DFT results

With PBE, we obtain for AlNi2Co (space group R-3m, #166) an atomic volume of 12 A^3/atom.
With HSE06, we obtain for Cd3HgS4 (space group Cm) a calculated electronic band gap of 1.5 eV.
Calculations on AlIn5N6 (space group Cm, #8) with PBEsol (remark: doubtful: the gap is so narrow that the bands may be crossed or inverted) yield a calculated smallest valence-to-conduction band gap at the same k-point of 0.139 eV.
Calculations on GeSiS2Se2 (space group C2, #5) (-0.5% uniaxial strain along [001]) with PET-OMat-S (machine-learned potential) (remark: doubtful: it relaxed to a cell whose proportions differ from the given one's by over 8%) yield an atomic volume of 27 A^3/atom.
With revTPSS, we obtain for MnCoFe2 (space group P4/mmm, #123) (remark: doubtful: it includes the strain energy of another functional's geometry) a ΔHf of 0.0 eV per atom.
With PBEsol, we obtain for hcp Ag (space group P63/mmc) a lowest Γ-point phonon frequency excluding acoustic modes (imaginary reported as negative) of 68.96 1/cm.
With Stillinger-Weber (force field), we obtain for CdZnS2 (space group P3m1) (+3% uniaxial strain along [11-20]) an E_strain of 6.669 meV atom⁻¹ and a uniaxial stress σ (positive in tension) of 3.203 GPa.
Calculations on MnS2 (space group Pa-3) with PBEsol yield a lattice constant a of 5.437 Å, a mass density of 4.920 g/cm3, an average nearest-neighbor distance of 2.255 Å, a shortest Mn–neighbor distance in the first coordination shell of 2.264 Å and a longest Mn bond length in the first coordination shell of 2.264 Å. In the lab, MnS2 (hauerite, Pa-3) shows a density of 3.4816 g/cm³ (X-ray).
With MACE-MPA-0+D3(BJ) (machine-learned potential), we obtain for Ge2S3Se (space group P3m1, #156) (remark: doubtful: the cell is unstable against strain in DFT) a C44 of 5.85 GPa and a Hill-averaged Poisson ratio of 0.301.
Calculations on boron monophosphide (space group P-6m2, #187) with HSE06 yield a calculated smallest valence-to-conduction band gap at the same k-point of 1.211 eV. In experiments on BP (F-43m), the smallest direct gap is 4.25 eV (film, photo- and electroreflectance).
Calculations on Sn2CGe (space group Pmm2) with PBE yield a mass density of 5.930 g/cm3, an average nearest-neighbor distance of 2.260 Å, a lattice constant a of 3.255 Å, a b lattice parameter of 4.351 Å, a cell length c of 6.367 Å and an average distance from the Sn site to the atoms in its nearest-neighbour shell of 2.742 Å.
With PBE, we obtain for RuBiO3 (space group R3c, #161) (-1.2% uniaxial strain along [0001]) a calculated electronic band gap of 0.0 eV.
With r2SCAN, we obtain for Mg2PbSeTe2 (space group Imm2, #44) a lattice constant a of 4.498 Å, a b lattice parameter of 4.714 Å, a cell length c of 20.01 Å, a mass density of 4.617 g/cm3, an average nearest-neighbor distance of 2.761 Å and a shortest Te–neighbor distance in the first coordination shell of 2.779 Å.
Calculations on Cd2SSe (space group R3m, #160) (+1.5% biaxial strain in the (0001) plane) with PBE+D3 yield a me* of 0.08 m_e.
Calculations on B2 caesium fluoride with MACE-MPA-0 (machine-learned potential) (remark: without LO-TO splitting) yield an ω_max(Γ) of 64 1/cm. Experiment gives CsF (Fm-3m) a highest zone-centre phonon of 127 cm⁻¹ (film, far-infrared transmission).
Calculations on Pt3SSe5 (space group P3m1) (+3% biaxial strain in the (0001) plane) with PBE+D3(BJ) yield an atomic volume of 20 A^3/atom.